{"formula": "indium phosphide (InP)", "sg": "I4/mcm, no. 140", "xc": "GGA-PBE", "calculated band gap [eV]": 0.0, "measured": "InP (F-43m): band gap 1.34 eV (298 K)"}
{"formula": "γ-vanadium dihydride", "xc": "PW91", "atomic volume [Å³ per atom]": 6, "measured": "volume 6.49 Å³/atom (diffraction)"}
{"formula": "zirconium tetrachloride (ZrCl4)", "sg": "P2/c, no. 13", "case": "at a pressure of 3 GPa", "xc": "GW (G₀W₀@PBE)", "calculated E_g (direct) [eV]": 5.373}
{"formula": "HfTeF2", "sg": "P4/mmm", "case": "+1% biaxial strain in the (001) plane", "xc": "B3LYP", "calculated E_g (direct) [eV]": 1.056}